Calculated properties

| Compound | Symmetry | Theory | Remark | Result | expt. |
|---|---|---|---|---|---|
| Ba6SbB3S12 | P21/c | vdW-DF3-opt2 | - | formation energy from the elements -1.52 eV per atom | - |
| monoclinic K3YF6 | - | PBE0 | - | volume 19.0 A^3/atom | - |
| fluorite EuF2 | - | HSE06 hybrid DFT | - | K0 70 GPa | bulk modulus = 64.4 GPa (fluorite, single crystal, 300 K, adiabatic, from single-crystal constants, ultrasonic pulse) |
| GdPt2 | Fd-3m | revPBE+D3 | - | cell length a 7.593 Å | a = 7.635 Å (MgCu2 type, X-ray diffraction) |
| CrSb2 | Pnnm | r2SCAN meta-GGA | - | cell length a 6.081 Å; lattice constant b 6.955 Å; length of lattice vector c 3.329 Å | a = 6.025, b = 6.871, c = 3.271 Å (powder, X-ray diffraction, on the paper's own axes) |
| rock-salt CaO | Fm-3m | HSE06 hybrid DFT | - | computed smallest direct gap 5.73 eV | smallest direct gap = 6.88 eV (NaCl type, single crystal, 2 K, direct gap at X point) |
| wurtzite CuH | - | DFT (PBEsol) | - | isotropic modulus of rigidity 35.0 GPa; Young's modulus (isotropic average) 96.3 GPa; aggregate Poisson's ratio 0.375; elastic stiffness constant C11 173 GPa; elastic stiffness constant C12 106 GPa; elastic stiffness constant C13 106 GPa | - |
| Ta | Im-3m | OFR2 | - | magnetic moment 0.00 μ_B/atom | - |
| 2-MnP4 | P-1 | revPBE | - | volume 14.8 A^3/atom | volume = 14.61 Å³/atom (diffraction) |
| A15 Nb3Al | Pm-3n | HSE06 hybrid DFT | - | formation energy from the elements -0.24 eV per atom | formation enthalpy = -77 kJ/mol (powder, 298 K, Knudsen effusion vapour pressure) |
| NaInSe2 | R-3m | HSE06 hybrid DFT | - | formation energy from the elements -0.93 eV per atom | - |
| CsOH | Cmc21 | PBE+D3 | - | computed smallest direct gap 3.83 eV | - |
| alpha-Cr2O3 | - | revPBE+D3 | the highest of several in any direction | ωLO(q → 0) 665 cm⁻¹ | - |
| fayalite (Fe2SiO4) | - | r2SCANh | - | elastic stiffness constant C33 277 GPa; elastic stiffness constant C44 47.7 GPa; elastic stiffness constant C66 25.3 GPa | - |
| C15 NbCr2 | Fd-3m | RPBE | - | formation energy from the elements -0.03 eV per atom | formation enthalpy = -20.9 kJ/mol (cubic, 298 K) |
| alpha-Al2O3 | R-3c | SCAN | - | compressional wave velocity vp 11.0 km s⁻¹; transverse acoustic velocity 6.49 km s⁻¹; T_Debye 1049 K | longitudinal speed of sound = 10.85 km/s (Voigt-Reuss-Hill average of measured elastic constants), transverse speed of sound = 6.373 km/s (polycrystal, Lucalox), Debye temperature = 900 K (sapphire) |
| B1 LiCl | - | r2SCAN meta-GGA | without LO-TO splitting | highest-frequency Γ mode without LO–TO splitting 192 cm⁻¹ | LiCl (Fm-3m): highest zone-centre phonon = 201 cm⁻¹ (film, far-infrared transmission) |
| BaTe4O9 | C2/c | revPBE+D3 | - | cell length a 19.635 Å; lattice constant b 4.454 Å; length of lattice vector c 23.159 Å; β angle 112.13 deg | - |
| alpha-Ce3Al | - | r2SCAN meta-GGA | - | cohesive energy 4.12 eV per atom | - |
| rock-salt AgBr | Fm-3m | r2SCAN, at 300 K with vibrations | - | volume 24.9 A^3/atom | volume = 24.04 Å³/atom (diffraction) |
| pyrite-type NiSe2 | Pa-3 | HSEsol | - | formation energy from the elements -0.55 eV per atom | formation enthalpy = -108.78 kJ/mol |
| rock-salt EuSe | - | r2SCAN meta-GGA | - | spin contribution to the Eu magnetic moment 6.83 Bohr magnetons | ordered moment = 6.96 μB (NaCl type, for Eu, extrapolated to 0 K) |
| L10 PtHg | - | BEEF-vdW | - | formation energy from the elements 0.15 eV per atom | - |
| Mg2Si | Fm-3m | r2SCAN, harmonic | without LO-TO splitting | highest-frequency Γ mode without LO–TO splitting 285 cm⁻¹ | highest zone-centre phonon = 267 cm⁻¹ (at 300 K) |
| Na2WO4 | Fd-3m | r2SCAN meta-GGA | - | static dielectric constant 5.6 | static permittivity = 5.7 (ceramic, microwave frequency, cold sintered, optimized sintering and heat treatment) |
| alpha-Ti3AlC2 | - | r2SCAN meta-GGA | - | compressional wave velocity vp 9.11 km s⁻¹; transverse acoustic velocity 5.70 km s⁻¹; T_Debye 801 K | longitudinal speed of sound = 8880 m/s (312 MAX phase), transverse speed of sound = 5.44 km/s (polycrystal, ultrasonic pulse-echo), Debye temperature = 758 K (polycrystal, from elastic constants, ultrasonic pulse-echo) |
| C40 NbSi2 | P6222 | revPBE | - | volume 14.9 A^3/atom | volume = 14.60 Å³/atom (diffraction) |
| Bi2MnTe4 | R-3m | revPBE+D3 | D3 may have made this false | highest Γ-point phonon frequency including LO-TO splitting 157 cm⁻¹ | - |
| marcasite RuP2 | - | r2SCANh | - | computed smallest direct gap 1.71 eV | - |
| Co2FeGa | Fm-3m | B3LYP | - | volume 11.9 A^3/atom | volume = 11.80 Å³/atom (diffraction) |
| stannite-type Cu2CoSnS4 | - | HSEsol | in its own antiferromagnetic order | magnetic moment 0.00 μ_B/atom | - |
| α-MnMoO4 | C2/m | rev-vdW-DF2 | in its own antiferromagnetic order | magnetic moment 0.00 μ_B/atom | - |